Computed values

crystal & space group & case & observed & method & remark & result \\
\hline
Pt$_{4}$Si & P4/nmm & - & - & DFT-r2SCAN & - & modulus of elasticity in shear 72 GPa; elastic modulus 198 GPa \\
Li5Mn3Ti2O10 & P-1 & - & - & r2SCAN+U & - & formation energy from the elements -2.50 eV atom⁻¹ \\
MgBeTe$_{2}$ & Pna2$_{1}$ & - & - & DFT-HSE06 & - & theoretical VBM–CBM gap 3.27 eV \\
L21 Rh$_{2}$NiSn & - & - & - & DFT-r2SCAN & - & formation energy from the elements -0.27 eV atom⁻¹ \\
AlSbO$_{3}$ & R$\bar{3}$ & (0001) face & - & r2SCAN+rVV10 & - & VBM depth below vacuum 5.40 eV \\
ScAl$_{3}$N$_{4}$ & Cm & (11$\bar{1}$) face & - & DFT-r2SCAN & - & surface formation energy 1.91 J/m² \\
Mg$_{2}$AsN$_{3}$ & Cmc2$_{1}$ & - & - & the RPA on formation and cohesion (on r2SCAN's orbitals) & - & E$_{coh}$ (RPA) 3.97 eV atom⁻¹ \\
NaFe$_{2}$GeN & Cmcm & - & - & r2SCAN+DMFT at 600 K with a fixed double counting & - & spectral weight on magnetic ions normalised to the total at the poorer edge of the DMFT energy gap, assigned 0 if there is no gap or a broad band sets it 0.00 % \\
FeTiSbO$_{6}$ & P4$_{2}$nm & - & - & r2SCAN+U & - & formation energy from the elements -2.22 eV atom⁻¹ \\
Ge$_{5}$Si$_{11}$ & P1 & (001) face & - & DFT-r2SCAN & may be polar & surface formation energy 1.43 J/m² \\
MgCdZn$_{2}$S$_{4}$ & I$\bar{4}$2m & - & - & DFT-HSE06 & - & theoretical E$_{g}$^dir 3.22 eV; theoretical E$_{g}$ (with SOC) 3.19 eV \\
Mg$_{5}$Se$_{4}$S & R$\bar{3}$m & - & - & r2SCAN+rVV10 & - & theoretical VBM–CBM gap 2.51 eV \\
Mg$_{2}$TaN$_{3}$ & C2/c & - & - & DFT-r2SCAN & - & mean atomic volume 12.2 A^3/atom \\
ZnGa$_{3}$Sb$_{4}$ & I$\bar{4}$2m & - & - & DFT-r2SCAN & - & formation energy from the elements -0.17 eV atom⁻¹ \\
Th$_{4}$PS$_{3}$ & Pm$\bar{3}$m & - & - & DFT-r2SCAN & - & calculated density 9.17 g/cc; formation energy ΔE$_{cp}$ relative to the most competing phases 5 meV/atom; cohesive energy per atom 6.48 eV atom⁻¹; N(E$_{F}$) 0.54 per eV per atom \\
CdAlBiTe & R3m & start: HSE06 & - & G0W0 from HSE06 with spin-orbit coupling & - & E$_{inv}$ (G0W0, negative for inverted bands) 0.31 eV \\
Y$_{3}$GaTe$_{2}$ & C2/m & - & - & DFT-r2SCAN & - & mean atomic volume 28.6 A^3/atom \\
Cu$_{2}$ZnSiTe$_{2}$Se$_{2}$ & C2 & - & - & r2SCAN+rVV10 & - & modulus of elasticity in shear 29 GPa; elastic modulus 76.7 GPa \\
sulvanite-type copper tantalum selenide & - & - & band gap 2.36 eV (powder, optical measurement) & HSE06 with spin-orbit coupling & - & theoretical VBM–CBM gap 2.38 eV \\
CaTi2SnO6 & Amm2 & - & - & G0W0 with the Bethe-Salpeter equation (from r2SCAN) & - & theoretical optical bandgap at the G0W0/BSE level 3.22 eV; lowest zero-momentum exciton energy E$_{X}$ (G0W0/BSE) 3.22 eV; theoretical excitonic binding energy entering the optical bandgap 0.35 eV \\
KSrP & Pnma & - & - & DFT-r2SCAN & - & mean atomic volume 31.9 A^3/atom \\
FeNiAs & Pm & - & - & DFT-r2SCAN & - & max. atomic moment 2.89 Bohr magnetons; net magnetization 0.00 T; Fermi-level spin polarization magnitude 0.00 %; min(E$_{non}$-FM) − E$_{FM}$ -73 meV per magnetic atom \\
Sc$_{3}$ZnN & Imma & (010) face & - & DFT-r2SCAN & - & surface formation energy 1.56 J/m² \\
TiMo3Mn2B4 & Amm2 & - & - & DFT-r2SCAN & - & calculated density 7.62 g/cc; formation energy ΔE$_{cp}$ relative to the most competing phases 24 meV/atom; cohesive energy per atom 5.85 eV atom⁻¹; N(E$_{F}$) 0.40 per eV per atom \\